First-principles data

Cu1 Li1 O1 (I4/mmm), temperature: 300, carriers: holes, doping: 19; r2SCAN meta-GGA; mobility of holes at 300 K by AMSET along the second-best axis 13 cm²/(V s); share of polar phonons in the pure crystal's scattering of holes at 300 K 98 %; rate at which polar phonons scatter holes in the pure crystal at 300 K 36.0 per ps; mobility with 10¹⁹ holes per cm³ at 300 K by AMSET 5 cm²/(V s); conductivity with 10¹⁹ holes per cm³ at 300 K by AMSET 8 S/cm; peak power factor with holes at 300 K by AMSET along the best axis 3.5 μW/(cm K²)
Ge2 Hf1 (P6_222); the Boltzmann equation for a metal (r2SCAN, scaled by Ziman's formula, with PBEsol's spin-orbit correction); phonon-limited resistivity at 77 K by Ziman's formula 3.22 μΩ cm
Bi2 Mn1 Ti4 (I4/mcm); r2SCAN+rVV10; volume 20 Å³/atom
VZnAl2 (P4/mmm); r2SCAN meta-GGA; net moment 0.0 μB/atom
Ba3(BO3)P (P63/mmc), (10-12) surface; r2SCAN+rVV10; surface energy 0.8 J/m2
Co4 Ge1 Mn3 (I4/mmm), (100) slab; r2SCAN meta-GGA; surface energy 2.2 J/m2
antiperovskite Fe3NiN; r2SCAN meta-GGA; calculated band gap 0.0 eV
Nd1 O3 V1 (P2_1/m); r2SCAN+U; volume 12 Å³/atom; vs observed: Nd1 O3 V1 (Pm-3m): volume = 11.77 Å³/atom (diffraction)
Fe3 Ir1 (P4/mmm), (111) slab; r2SCAN meta-GGA; work function 4.9 eV
ordered ZnSe0.25S0.75 (R3m); r2SCAN with the gap of HSE06, with independent particles; highest principal refractive index at 532 nm 2.48
Hf1 N2 Zn1 (P3m1), temperature: 600, carriers: electrons, doping: 19; r2SCAN meta-GGA; longitudinal modulus, as AMSET was given it 325 GPa
Cs1 Te3 Y1 Zn1 (Cmcm); DD-r2SCANH with spin-orbit coupling; excess of the least direct gap over the band gap by DD-r2SCANH 0.03 eV
B3 Ir7 Zn5 (Pmma); time-dependent r2SCAN; main peak of electron energy loss by TDDFT 27.3 eV
Bi4 O19 Ru6 (P1); r2SCAN meta-GGA; energy of formation -1.1 eV/atom
CdFe2O4 spinel ferrite; PBE0; calculated least direct gap 4.21 eV; density 5.79 g/cm³; energy above competing phases -2 meV/atom; vs observed: density = 5.76 g/cm³ (spinel, X-ray density); CdFe2O4 (alloy, Fd-3m): smallest direct gap = 2.1 eV (film, 130 nm, optical absorption)
CuIn2AsS2 (I-4m2); r2SCAN meta-GGA; density 5.08 g/cm³; energy above competing phases 34 meV/atom; cohesive energy 3.43 eV/atom